DFT results

Q: What does r²SCAN give for the cadmium mercury telluride Cd₃HgTe₄ (Fmm2, No. 42) ([110] axis strained uniaxially by +1.5%)?
A: The mean atomic volume is 35 Å^3/atom.

Q: What does r²SCAN give for the tantalum phosphide TaP (I4₁md, No. 109) ([110] axis strained uniaxially by -0.8%)?
A: The mean atomic volume is 16 Å^3/atom.

Q: What does r²SCAN give for Na2Ta2Se3S (P3m1)?
A: The mean atomic volume is 20 Å^3/atom.

Q: What does r²SCAN give for CaGeTe₂ (Fd-3m, No. 227)?
A: The mean atomic volume is 30 Å^3/atom.

Task: estimate the GGA-PBEsol result for the gallium aluminum nitride GaAl₄N₅ (Imm2, No. 44).
Answer: mean atomic volume 11 Å^3/atom

Q: What does r²SCAN give for AgGe2As3 (Imm2)?
A: The mean atomic volume is 24 Å^3/atom.

Q: What does r²SCAN give for Y₄P₃Bi (Cmmm, No. 65)?
A: The mean atomic volume is 25 Å^3/atom.

Q: What does HSE give for the cobalt oxide Co₂O (Pnnm, No. 58)?
A: The mean atomic volume is 11 Å^3/atom.

Q: What does r²SCAN give for SnGe₂STe₂ (Imm2, No. 44)?
A: The mean atomic volume is 27 Å^3/atom.

Task: estimate the GGA-PBEsol result for Pb₃SeTe₂ (I4/mmm, No. 139).
Answer: mean atomic volume 32 Å^3/atom

Task: estimate the vdW-DF3-opt2 result for C₄H₁₀N₂S₄ (P2₁/c, No. 14).
Answer: mean atomic volume 12 Å^3/atom

Q: What does GGA-PBEsol give for the platinum cobalt germanide Pt₄Co₄Ge (I4/mmm, No. 139)?
A: The mean atomic volume is 13 Å^3/atom.

Q: What does GGA-PBEsol give for FrKLiAuTe2 (P3m1)?
A: The mean atomic volume is 34 Å^3/atom.

In experiments on C10H12N2O8S2 (P-1) at ambient pressure, the volume is 10.53 Å³/atom (diffraction).
Task: estimate the HSE06+D3(BJ) result for C₁₀H₁₂N₂O₈S₂ (P-1, No. 2) (at 0.5 GPa).
Answer: mean atomic volume 10 Å^3/atom

Q: What does r²SCAN give for the iridium palladium silicide IrPdSi (P4/nmm, No. 129)?
A: The mean atomic volume is 14 Å^3/atom.

Q: What does vdW-DF3-opt1 give for the vanadium selenide V₅Se₂ (I4/mmm, No. 139)?
A: The mean atomic volume is 15 Å^3/atom.